DFT results

Sn4GeS4Se6 [P3m1, No. 156], +3.6% uniaxial deformation along [0001] by PBE0 (remark: doubtful: the run may have ended in a false, metastable or unconverged electronic or spin state) -> calculated lowest direct bandgap 1.810 eV
AgTmS2 [R-3m] by PBEsol -> ΔHf -1.2 eV/atom
TaNi3 [Pmmn], -1.5% biaxial strain in the (001) plane, other dimensions held by OFR2 -> calculated E_gap 0.0 eV
RhCo7 [P-6m2], -1.2% biaxial strain in the (11-20) plane by r2SCAN -> unit-cell parameter a 5.013 Å, lattice parameter c 4.011 Å, mass per unit volume 9.684 g/cm3, average nearest-neighbor distance ⟨dNN⟩ 2.457 Å, shortest center-to-vertex distance in the Rh coordination polyhedron 2.499 Å, maximum distance from Rh to its first-shell neighbors 2.554 Å
MoPtSe3Te [Cm, No. 8] by r2SCAN+rVV10 -> average DOS within approximately ±0.2 eV of the Fermi level 0.686 states/eV per atom
TiCo2Sn [P4/mmm, No. 123], under biaxial strain of +1% in the (001) plane by r2SCAN -> average DOS within approximately ±0.2 eV of the Fermi level 0.203 states/eV per atom, mean carrier speed at the Fermi energy 5.388 10⁵ m/s, spin polarization around the Fermi energy 76.01 %, largest single-site spin moment (m_max) 1.308 μB, E_strain 2.525 meV per atom, direction-averaged in-plane stress σip (positive for tension) 2.765 GPa [experiment: unstrained TiCo2Sn (Fm-3m): ordered moment 1.03 μB (for Co, Moment per Co)]
CsRbPdSi2 [P3m1, No. 156] by PBEsol -> lowest zone-centre optic mode frequency (negative when imaginary) 17.45 cm^-1
PdAgCuO4 [Imma, No. 74], under biaxial strain of -0.5% in the (001) plane by PBEsol+DMFT -> maximum long-time d-shell magnetic moment in the paramagnetic phase 0.452 μB, max. d-shell μ_inst 1.137 μB, m*/m_band 1.987
InAlPSb [P-4m2, No. 115] by PBEsol -> cell volume per atom 27 A^3/atom
WMnFeGa [F-43m] by OFR2 -> ΔHf -0.1 eV/atom
CsIF2 [P63/mmc, No. 194] by PBEsol -> hole effective mass (harmonic mean over directions) 1.876 m₀, elastic stiffness c11 18.46 GPa, elastic stiffness c12 10.88 GPa, elastic stiffness c13 11.03 GPa, elastic stiffness c33 16.15 GPa
OsTlBr6 [R-3m, No. 166] by r2SCANh -> net magnetization 0.0 Bohr magnetons per atom
SbIn3Se6 [P21/m], on the lattice of SbIn3S6 by HSE06 -> calculated E_gap 1.6 eV
Cd2LaInSi [I4mm] by M06-SX -> calculated E_gap 0.0 eV
La3Sc3P2As3Sb [Cm] by PBEsol -> cell volume per atom 25 A^3/atom
SrAuAs [P-6m2] by LDA -> average DOS within approximately ±0.2 eV of the Fermi level 0.252 states/eV per atom, mean carrier speed at the Fermi energy 3.935 10⁵ m/s
InGaAlTe3 [Cm], +2.4% biaxial strain in the (001) plane by rev-vdW-DF2 -> cell volume per atom 34 A^3/atom
C7H10O5 [P21, No. 4], 6 GPa by r2SCAN+D3(BJ) -> electron effective mass 4.33 m₀
Hf2TiNb3C2 [P3m1, No. 156] by PET-OMat-S (machine-learned potential) -> cell volume per atom 16 A^3/atom
GaSc3N3As [P3m1, No. 156], keeping the GaIn3N3As lattice by HSE06 -> calculated E_gap 0.0 eV
Mo4SSe3Te4 [Cm], at 4 GPa by r2SCAN+rVV10 -> cell volume per atom 21 A^3/atom
ordered CdSe0.5S0.5 [Pmc21, No. 26] by rSCAN -> calculated E_gap 1.3 eV
Cr3Pt12Al [P4/mmm, No. 123] by PET-OMat-S (machine-learned potential) -> elastic stiffness c44 101.7 GPa, VRH Poisson's ratio 0.324, longitudinal sound velocity vl (polycrystalline) 4.224 km s⁻¹, polycrystalline shear wave velocity 2.154 km s⁻¹, elastic Debye temperature θD 291.6 K
HgZn4SSe4 [I-4m2, No. 119] by PET-OMat-S (machine-learned potential) -> lowest zone-centre optic mode frequency (negative when imaginary) 26.55 cm^-1